formula, symmetry, system, theory, remark, result, experiment
LiH₄IO₆·H₂O, P1̄, hole carriers, r2SCAN + spin-orbit coupling, -, "Seebeck coefficient (1e+18 cm⁻³ doping, 600 K) 754 μV/K; Seebeck coefficient (1e+19 cm⁻³ doping, 600 K) 556 μV/K; Seebeck coefficient (1e+20 cm⁻³ doping, 600 K) 358 μV/K; Seebeck coefficient (1e+21 cm⁻³ doping, 600 K) 164 μV/K", -
MgAs₂O₆, P3̄1m, -, r2SCAN, -, Fröhlich α (electrons) 1.55; e⁻ polaron binding energy 130 meV; electron polaron mass 0.53 m0; average LO phonon energy 82 meV, -
PbSe, P6₃mc, hole carriers, r2SCAN + spin-orbit coupling, "The undoped crystal's own electrons and holes change the coefficient by 10 μV/K or more up to 10¹⁸ per cm³ at 300 K, up to 10¹⁹ at 600 K and up to 10²⁰ at 900 K, and the second set's often at heavier doping and lower temperature too. Those values, of which some even have their sign reversed, hang on the gap, and on giving electrons and holes the same relaxation time. r2SCAN usually makes a gap too narrow. HSE06 gives these bands a gap of 0.11 eV", "Seebeck coefficient (1e+18 cm⁻³ doping, 300 K) 67 μV/K; Seebeck coefficient (1e+19 cm⁻³ doping, 300 K) 114 μV/K; Seebeck coefficient (1e+20 cm⁻³ doping, 300 K) 69 μV/K", -
InAl₂N₃, Cmc2₁, temp. 300 K, r2SCAN, -, frequency below which phonons contribute 50% of κ_L 68 cm⁻¹; frequency below which phonons contribute 90% of κ_L 261 cm⁻¹, -
plumboselite (Pb3O2(SeO3)), Cmc21, electrons, r2SCAN + spin-orbit coupling, -, maximum power factor per unit relaxation time (PF/τ) for Seebeck magnitudes ≥ 100 μV/K at 300 K 6.8 ×10¹⁰ W/(m K² s), -
SrAg₂V₄O₁₂, P4/nbm, -, r2SCAN, -, electronic contribution to the dielectric constant 4.49; ionic dielectric constant ε_ion 4.25; n 2.12; birefringence δ 0.014; R (below E_g) 0.129; electronic dipole polarizability 35.5 Å³ per formula unit, -
Rb₂NiO₂, I4/mmm, -, r2SCAN+U, -, root-mean-square displacement of Rb along one axis at 0 K 0.052 Å; root-mean-square displacement of Ni along one axis at 0 K 0.052 Å; root-mean-square displacement of O along one axis at 0 K 0.074 Å, -
LiCaAlF₆, P3̄1c, -, r2SCAN, -, highest lattice vibrational frequency 716 cm⁻¹; zone-center wavenumber ν_LO of the highest longitudinal mode 716 cm⁻¹; mean vibrational frequency 329 cm⁻¹; Debye temperature from the mean phonon frequency 632 K; largest phonon band gap 54 cm⁻¹; phonon zero-point energy E_ZP 61.2 meV/atom, -
Bi₂Al₄O₉, Pbam, mobile electrons, HSE06 + spin-orbit coupling, -, "Seebeck coefficient (1e+18 cm⁻³ doping, 900 K) -600 μV/K; Seebeck coefficient (1e+19 cm⁻³ doping, 900 K) -402 μV/K; Seebeck coefficient (1e+20 cm⁻³ doping, 900 K) -215 μV/K; Seebeck coefficient (1e+21 cm⁻³ doping, 900 K) -83 μV/K", -
Al₂GeS, I4̄2d, -, r2SCAN, signs depend on the cell's orientation, ionic Pockels coefficient r63 0.15 pm/V; ionic Pockels coefficient r41 -0.10 pm/V, -
Bi₂CuIrO₈, Cmmm, -, r2SCAN, -, average phonon frequency of the Bi atoms 130 cm⁻¹; average phonon frequency of the Cu atoms 184 cm⁻¹; average phonon frequency of the Ir atoms 188 cm⁻¹; average phonon frequency of the O atoms 389 cm⁻¹, -
GdTaO4, P2/c, at 600 K, r2SCAN, -, lattice thermal conductivity along the a axis 4.0 W/(m·K); lattice thermal conductivity along the b axis 2.8 W/(m·K); κ_L along c 4.0 W/(m·K), -
stenonite (Sr₂Al(CO₃)F₅), -, temp. 300 K, r2SCAN, -, lattice thermal conductivity along the a axis 1.6 W/(m·K); lattice thermal conductivity along the b axis 1.5 W/(m·K); κ_L along c 1.8 W/(m·K), -
CuAlSeS, I2₁2₁2₁, hole carriers, r2SCAN + spin-orbit coupling, -, "Seebeck coefficient (1e+18 cm⁻³ doping, 900 K) 807 μV/K; Seebeck coefficient (1e+19 cm⁻³ doping, 900 K) 609 μV/K; Seebeck coefficient (1e+20 cm⁻³ doping, 900 K) 412 μV/K; Seebeck coefficient (1e+21 cm⁻³ doping, 900 K) 225 μV/K", -
Ca3VN3, Cmcm, -, r2SCAN, -, highest infrared-active longitudinal optical mode frequency 827 cm⁻¹, -
CaY₃Ti₄O₁₂, P1, -, r2SCAN+U and HSE06, -, "maximum thickness-shear electromechanical coupling coefficient k² 0.5 %; maximum effective transverse piezoelectric coefficient e_31,f 0.41 C/m2; largest energy harvesting figure of merit e_31,f²/ε 0.74 GPa", -
W₂MoTe₆, P6̄m2, -, r2SCAN and r2SCAN+rVV10, -, largest linear electro-optic coefficient 0.31 pm/V; maximum n³r 22.5 pm/V; maximum electro-optic figure of merit n³r/ε (ε along the field) 1.26 pm/V, -
Ca₅CoO₆, C2/m, -, r2SCAN+U, without LO-TO splitting, ω_max(Γ) 499 cm⁻¹, -
CaTi2O4-type Fe₃O₄, -, -, r2SCAN+U, without LO-TO splitting, ω_max(Γ) 617 cm⁻¹, "Fe3O4 (cubic inverse spinel, Fd-3m): highest zone-centre phonon = 668 cm⁻¹ (single crystal, Raman spectroscopy)"
alpha-Mg₂V₂O₇, P2₁/c, temp. 600 K, r2SCAN, -, lattice thermal conductivity along the a axis 3.4 W/(m·K); lattice thermal conductivity along the b axis 3.8 W/(m·K); κ_L along c 3.5 W/(m·K), -
Mg₃Fe₃(PO₄)₄, P1, -, r2SCAN+U and HSE06, signs depend on the cell's orientation, piezo coefficient d11 -0.2 pC/N; piezo coefficient d12 0.0 pC/N; piezo coefficient d13 0.4 pC/N; piezo coefficient d14 0.3 pC/N; piezo coefficient d15 -0.2 pC/N; piezo coefficient d16 0.3 pC/N, -
Bi₂Te₃, P3̄m1, -, r2SCAN+rVV10, -, highest lattice vibrational frequency 148 cm⁻¹; mean vibrational frequency 81 cm⁻¹; Debye temperature from the mean phonon frequency 156 K; largest phonon band gap 0 cm⁻¹; phonon zero-point energy E_ZP 15.1 meV/atom; constant-volume specific heat capacity at 298 K 0.153 kJ/(kg K), "Bi2Te3 (R-3m): Debye temperature = 165 K (from elastic constants, ultrasound)"
La₂NTeF, I4̄m2, temp. 600 K, r2SCAN, -, "median speed of heat-carrying phonons along the lowest-κ direction 1.9 km/s; median τ_ph (heat carriers, lowest-κ direction) 7.0 ps", -
Rb₂Co(H₂P₂O₇)₂·2H₂O, P1̄, -, r2SCAN+U, -, root-mean-square displacement of Rb along one axis at 298 K 0.161 Å; root-mean-square displacement of Co along one axis at 298 K 0.112 Å; root-mean-square displacement of H along one axis at 298 K 0.177 Å; root-mean-square displacement of P along one axis at 298 K 0.113 Å; root-mean-square displacement of O along one axis at 298 K 0.143 Å, -